Crystal & Space group & System & Theory & Remark & Result & experimental value \\
\hline
NbTaTiN$_3$ & Pmm2 & neutral Ta antisite on the Ti site, 24-site supercell & DFT (PBEsol) & - & density of states N(E) averaged over approximately E$_F$ ± 0.4 eV 0.362 states/eV per atom & - \\
NiAs-type chromium(II) telluride (11$\bar{2}$0) & - & 4.0 Å thick film & DFT (PBEsol) & doubtful & density of states N(E) averaged over approximately E$_F$ ± 0.4 eV 0.814 states/eV per atom; DOS spin polarization near E$_F$ 60.90 % & - \\
alpha-zirconium & P6$_3$/mmc & - & rSCAN & - & density of states N(E) averaged over approximately E$_F$ ± 0.4 eV 0.953 states/eV per atom & - \\
VW2NbS8 & Pmm2 & - & r2SCAN+rVV10 & - & density of states N(E) averaged over approximately E$_F$ ± 0.4 eV 0.176 states/eV per atom; DOS spin polarization near E$_F$ -32.46 %; maximum spin magnetic moment on a single atom 1.165 Bohr magnetons & - \\
Cu$_3$Co$_3$Fe$_2$ & P4mm & neutral Fe antisite on the Cu site (next to 2 Co, 6 Cu and 4 Fe), 32-site supercell & DFT (PBEsol) & - & density of states N(E) averaged over approximately E$_F$ ± 0.4 eV 0.871 states/eV per atom; DOS spin polarization near E$_F$ -44.65 %; net spin magnetic moment per cell 41.22 Bohr magnetons; maximum spin magnetic moment on a single atom 2.620 Bohr magnetons & - \\
TiIrO4 & Cmmm & F substituting for O (next to 2 Ir and 1 Ti), 1 in 16 & r2SCAN meta-GGA & - & density of states N(E) averaged over approximately E$_F$ ± 0.4 eV 0.306 states/eV per atom & - \\
Al$_2$Ni$_3$Ti$_3$ & Pm & Cu-for-Ni substitution (site 2 of 3), 16.7% Cu doping & DFT-LDA & - & density of states N(E) averaged over approximately E$_F$ ± 0.4 eV 0.933 states/eV per atom & - \\
CuCs$_2$F$_6$ & Fm$\bar{3}$m & - & DFT-LDA & doubtful: the average over energy may be far from the value at the Fermi level itself, and can even change the other way & density of states N(E) averaged over approximately E$_F$ ± 0.4 eV 0.323 states/eV per atom; DOS spin polarization near E$_F$ 92.57 % & - \\
HfTiCN & P3m1 & - & rev-vdW-DF2 & - & density of states N(E) averaged over approximately E$_F$ ± 0.4 eV 0.365 states/eV per atom & - \\
WZrS$_4$ & Pc & - & SCAN & - & density of states N(E) averaged over approximately E$_F$ ± 0.4 eV 0.370 states/eV per atom & - \\
Al$_2$Rh & Fm$\bar{3}$m & - & AM05 & - & density of states N(E) averaged over approximately E$_F$ ± 0.4 eV 0.420 states/eV per atom & - \\
Ge$_7$C & Cm & Al-for-Ge substitution (site 6 of 7), 3.57% Al doping & vdW-DF & - & density of states N(E) averaged over approximately E$_F$ ± 0.4 eV 0.143 states/eV per atom & - \\
NbSi5C6 & P3m1 & P substituting for C (site 4 of 6), 1 in 24 & r2SCAN meta-GGA & - & density of states N(E) averaged over approximately E$_F$ ± 0.4 eV 0.194 states/eV per atom & - \\
diiron phosphide & P4/nmm & - & TPSS & - & density of states N(E) averaged over approximately E$_F$ ± 0.4 eV 0.832 states/eV per atom; DOS spin polarization near E$_F$ -57.34 %; maximum spin magnetic moment on a single atom 1.739 Bohr magnetons & Fe2P (P-62m): ordered moment = 1.7 μB (single crystal, for Fe, 77 K, polarized neutron diffraction at liquid-nitrogen temperature) \\
RuZrCa$_2$O$_6$ & I4/m & - & WC & - & density of states N(E) averaged over approximately E$_F$ ± 0.4 eV 0.291 states/eV per atom; DOS spin polarization near E$_F$ -66.20 %; maximum spin magnetic moment on a single atom 1.343 Bohr magnetons & - \\
Sn$_5$Ge$_3$ & P$\bar{4}$3m & - & DFT (PBEsol) & - & density of states N(E) averaged over approximately E$_F$ ± 0.4 eV 0.113 states/eV per atom & - \\